Crystal & Space group & Case & Functional & Calculated smallest direct gap [eV] & experimental value \\
\hline
BaHI & No. 129 & - & HSE & 3.826 & - \\
Mg2ZnO3 & No. 164 & -0.8% uniaxial deformation along [0001] & HSE06@PBE & 5.176 & - \\
α-quartz SiO2 & No. 152 & -1% equibiaxial strain in (0001) & r²SCAN & 6.572 & unstrained SiO2 (P42/mnm): optical gap 8.75 eV (single crystal, 290 K, optical absorption threshold) \\
SnO2 & P6222 & - & rSCAN & 2.653 & SnO2 (P42/mnm): band gap 3.6 eV (bulk) \\
CdZnO2 & P3m1 & - & PBE0 & 1.920 & - \\
ordered Cd0.5Zn0.5Te & No. 186 & - & HSE06@PBE & 1.380 & - \\
SnCdO2 & No. 8 & - & r²SCAN & 1.720 & - \\
KTlTeCl6 & P42/mmc & at 4.5 GPa & HSE06@PBE & 3.011 & - \\
ordered Ge1.5Si1.5N4 & No. 6 & strained +3% in shear between [100] and [010] & GGA-PBE & 3.209 & - \\
ordered In0.5Ga0.5N & No. 156 & strained +2.4% in shear between [0001] and [1-100] & PW91 & 0.372 & In0.5Ga0.5N (alloy, wurtzite, P63mc): band gap 1.75 eV (film, 295 K, optical absorption) \\
AlCl3 & No. 12 & - & r2SCAN+D3(BJ) & 5.892 & - \\
ordered BaTi0.5Zr0.5O3 & No. 123 & - & r²SCAN & 2.783 & - \\
HfSnO4 & No. 30 & - & mBJ & 4.648 & - \\
InGa2AlP4 & Amm2 & - & HSE06@PBE & 2.141 & - \\
In3AlO6 & R3 & +2% biaxial strain in the (10-10) plane & HSE06@PBE & 3.410 & - \\
InTaO4 & No. 65 & -2% equibiaxial strain in (100) & GGA-PBEsol & 2.327 & - \\
MgCdZnO3 & No. 156 & -0.75% uniaxial deformation along [1-100] & WC & 0.925 & - \\
MgCdO2 & P4/mmm & - & GGA-PBE & 1.834 & - \\
WO3 & No. 221 & - & GW (G0W0 from PBE) & 2.228 & WO3 (P21/c): smallest direct gap 3.5 eV (direct optical gap, photoelectrochemical) \\
spinel ZnIn2O4 & Fd-3m & - & GLLB-SC & 2.925 & - \\
ordered ZnS0.5Se0.5 & No. 156 & (0001) biaxial strain, ε_∥ = +2%, ε_⊥ = 0 & HSE & 2.428 & - \\
TaNbO5 & No. 31 & -0.5% uniaxial deformation along [010] & WC & 2.529 & - \\
Na4Mn4PAs3 & P4mm & - & PW91 & 0.317 & - \\
Ba2BiTaO6 & No. 87 & - & GGA-PBE & 2.589 & Ba2BiTaO6 (R-3): band gap 3.2 eV (film, 40 nm, optical absorption) \\